First-principles data

H substituting for O (next to 1 Ge and 2 Sn) in SnGeO4 (P2/c) (1 in 16) was studied in GGA-PBEsol, where its substitutional energy equals 4.13 eV.

a CuPt-type InAlP2(11-20) slab (slab thickness = 4.0 Å) was studied in HSE06@PBE, where its calculated bandgap equals 2.79 eV. In the lab, In0.5Al0.5P (zincblende random alloy, F-43m) shows a smallest direct gap of 2.6 eV (film, low-temperature optical absorption).

Within r²SCAN, a nitrogen-for-oxygen substitution (site 1 of 3) in orthorhombic GeTi3O8 (C222, #21) (dopant: N, 4.17%) is found to have a calculated largest gap near EF of 1.321 eV and a calculated energy gap between occupied and unoccupied states of 1.174 eV.

Within GGA-PBEsol, the (010) surface of InSn (C2/m) (8.5 Å film) is found to have a γ_surf of 0.52 J m-2.

Ta2O5 (Pmmn) was studied in GGA-PBE, where its heat of formation equals -2.85 eV per atom. In the lab, Ta2O5 (phase not stated) shows a formation enthalpy of -2090 kJ/mol (298 K).

A two-dimensional (2D) nanosheet of monoclinic CdHgBr4 (C2/m, #12) (2-layer-thick film) was studied in PBE+D3(BJ), where its ionization potential equals 6.94 eV.

Within PBEsol+D3(BJ), an antifluorite Mg2Ge(311) slab (slab thickness = 5.8 Å) is found to have a calculated bandgap of 0.00 eV. In experiments on bulk Mg2Ge (Fm-3m), the band gap is 0.57 eV (0 K, indirect).

A two-dimensional (2D) nanosheet of rhombohedral GeSb2Se2Te2 (R3m, #160) (1 monolayer) was studied in rev-vdW-DF2 (remark: doubtful), where its electron affinity equals 4.94 eV.

Within r²SCAN, tetragonal LuCoMnSi2 (I-4m2, #119) is found to have a DOS within ~0.4 eV of EF of 0.529 states/eV per atom, a DOS spin polarization near EF of 20.26 % and a maximum atom-resolved spin moment of 2.806 μB.

Within GGA-PBEsol, an orthorhombic Hf4ZrN5(010) slab (Immm, #71) (slab thickness = 4.5 Å) is found to have a DOS within ~0.2 eV of EF of 0.448 states/eV per atom.

Within r²SCAN, B19 TiPt (Pmma, #51) is found to have a DOS within ~0.2 eV of EF of 0.829 states/eV per atom and a mean Fermi velocity ⟨vF⟩ of 3.806 10⁵ m/s.

Within GGA-PBE, tetragonal GaSn (I-4m2, #119) is found to have a volume per atom of 24.0 Å^3/atom.